Simulation summary

formula	symmetry	system	theory	remark	result	experiment
WMo3C4	Imm2	-	MACE-MPA-0 (machine-learned potential)	without LO-TO splitting	highest Γ-point phonon frequency 621 cm^-1	-
hexagonal Ta$_{3}$CN$_{2}$	P-6m2, #187	V$_{C}^{0}$, supercell size: 24 atoms, reference: pure elements	revPBE	doubtful: it includes the strain energy of another functional's geometry	formation energy E$_{f}$ 2.12 eV	-
Si9C	R3m	(11-20) surface, 5.5 Å film	r2SCAN	doubtful: it includes the strain energy of another functional's geometry	surface energy per unit area 1.26 J/m2	-
TiO2(B)	C2/m	(001) surface, 6.3 Å film	PBE	-	calculated E$_{g}$^dir 2.788 eV	bulk TiO2 (anatase, I41/amd): smallest direct gap = 3.98 eV (experiment quoted from earlier work)
orthorhombic Ta$_{2}$NbWAl$_{12}$	Pmmm, #47	V$_{Al}^{0}$ (site 5 of 6), supercell size: 32 atoms, reference: pure elements	MACE-MPA-0 (machine-learned potential)	-	formation energy E$_{f}$ 1.77 eV	-
monoclinic ordered Hf$_{0.5}$Zr$_{0.5}$S$_{2}$	C2/m, #12	ultrathin sheet, thickness 1 layer	PET-OMat-S+D3(BJ) (machine-learned potential)	-	energy of cleavage 0.41 J/m2	-
tetragonal Ir$_{2}$Pd	I4/mmm, #139	(100) surface, 6.9 Å slab	PBE	-	calculated band gap 0.00 eV	-
B20 nickel monosilicide	-	(001) surface, 8.9 Å slab	PBEsol	-	DOS within ~0.2 eV of E$_{F}$ 0.310 states/eV per atom	-